Formula  Space group  Case  Method  Result  experiment
Fe4ZnMgO8  R3m  -  r²SCAN  theoretical smallest valence-to-conduction band separation at the same k-point 1.55 eV  -
MnI2  P63mc  -  r2SCAN+U  ΔE_f -0.86 eV/atom  MnI2 (P-3m1): formation enthalpy -59.3 kcal/mol (298 K)
Al3ZnTa2  P63/mmc  -  r²SCAN  ΔE_f -0.31 eV/atom  -
BeP2O6  P21/c  start: r²SCAN  G₀W₀@r2SCAN  minimum direct gap from r²SCAN-based G₀W₀ 10.16 eV; r2SCAN-based G0W0 direct–fundamental gap difference 0.02 eV  -
KRh2P2  I4/mmm  -  r²SCAN  mean atomic volume 19.9 Å³/atom  volume 19.59 Å³/atom (diffraction)
NiY2Ge2  C2/m  -  the RPA on formation and cohesion (on PBEsol's orbitals)  formation energy E_f at the RPA level -0.90 eV/atom  -
CdAgRbTe2  I-4m2  -  GGA-PBEsol  ΔE_f -0.54 eV/atom  -
BaPaTiTaO6  P4/mmm  -  r²SCAN  theoretical bandgap 0.18 eV  -
cubic Ca2Sn  Fm-3m  -  r2SCANh  theoretical smallest valence-to-conduction band separation at the same k-point 1.38 eV; volumetric mass density 3.08 g/cm^3  Ca2Sn (PbCl2 type, Pnma): band gap 0.9 eV; Ca2Sn (Pnma): density 3.47 g/cm³ (single crystal, 273 K)
YbKO2  P63/mmc  -  DFT-LDA  total magnetic moment per atom 0.25 μB per atom  YbKO2 (R-3m): saturation moment per atom 0.3675 μB (powder, 0.54 K, pulsed-field magnetization)
Zn4N2ICl  Pc  -  GGA-PBE  ΔE_f -0.34 eV/atom  -
C14 Mn2Ta  -  -  r²SCAN  volumetric mass density 11.30 g/cm^3; signed distance to the hull of all other phases (positive above) -8 meV atom⁻¹; cohesive energy (E_coh) 4.90 eV/atom; density of states at the Fermi level 0.78 per eV per atom  -
Pt5FeMn4  Pmmm  -  r²SCAN  volumetric mass density 14.24 g/cm^3; signed distance to the hull of all other phases (positive above) 21 meV atom⁻¹; cohesive energy (E_coh) 5.25 eV/atom; density of states at the Fermi level 0.26 per eV per atom  -
beta-VO5P  -  -  r2SCAN+U  shear modulus G 37.9 GPa; E 91 GPa  -
Y4As2Te3  R-3m  -  r2SCAN+rVV10  volumetric mass density 5.45 g/cm^3; signed distance to the hull of all other phases (positive above) 108 meV atom⁻¹; cohesive energy (E_coh) 5.09 eV/atom  -
Nb2Si  I4/mcm  -  r²SCAN  ΔE_f -0.63 eV/atom  -
HfNaCsTe3  C2/c  -  r2SCAN+rVV10  total magnetic moment per atom 0.00 μB per atom  -
Ni2SrSi  Pmmn  -  r²SCAN  mean atomic volume 18.3 Å³/atom  -
ZnCdCaN2  P3m1  -  r²SCAN  total magnetic moment per atom 0.00 μB per atom  -
UY6O12  R-3  -  r²SCAN  total magnetic moment per atom 0.00 μB per atom  -
TlBO3  R-3c  -  GGA-PBE  total magnetic moment per atom 0.00 μB per atom  -
FeAsO4  F-43m  -  r2SCAN+U  total magnetic moment per atom 0.00 μB per atom  -
NaOsAsO6  P312  -  r²SCAN  largest atomic magnetic moment 0.75 μ_B; saturation magnetisation μ_0M_s 0.00 T  -
V3TiLi3O8  R-3m  -  r2SCAN+U  mean atomic volume 9.7 Å³/atom  -
PtK2As2  Cmcm  -  r²SCAN  signed distance to the hull of all other phases (positive above) 1 meV atom⁻¹  -
Cr2FeO7  P1  -  r2SCAN+U  total magnetic moment per atom 0.40 μB per atom  -
LaLi3As2  P-3m1  -  r2SCAN+rVV10  volumetric mass density 4.49 g/cm^3; signed distance to the hull of all other phases (positive above) -22 meV atom⁻¹; cohesive energy (E_coh) 3.71 eV/atom  -
Cs2CdIBr3  Cc  -  r²SCAN  volumetric mass density 3.90 g/cm^3; signed distance to the hull of all other phases (positive above) 15 meV atom⁻¹; cohesive energy (E_coh) 2.67 eV/atom  -
CdHg2Tl2Se4  C2/m  -  r2SCAN+rVV10  ΔE_f -0.36 eV/atom  -
B1 CdTe  -  -  r²SCAN  compression modulus 54 GPa  bulk modulus 68.7 GPa (6-coordinate, high-pressure phase)
Ba4Mo13O14N7  P4/mmm  -  a learned potential, quasi-harmonic to first order, on a structure that the potential relaxed and DFT didn't  orientationally averaged coefficient of linear thermal expansion α at 300 K from a machine-learned interatomic potential 6.2 ppm/°C; mean linear thermal expansion coefficient from 300 to 1000 K predicted by a machine-learning potential 7.4 ppm/°C; thermodynamic Grüneisen parameter at 300 K computed with a machine-learned interatomic potential 1.63; thermal pressure coefficient at 300 K from a machine-learning potential 4.30 MPa/K; α_a(300 K) from a machine-learned interatomic potential 5.8 ppm/°C; linear thermal expansion coefficient along the b axis at 300 K from a machine-learned potential 5.8 ppm/°C  -
ReCl4  P21212  -  r2SCAN+rVV10  total magnetic moment per atom 0.00 μB per atom  -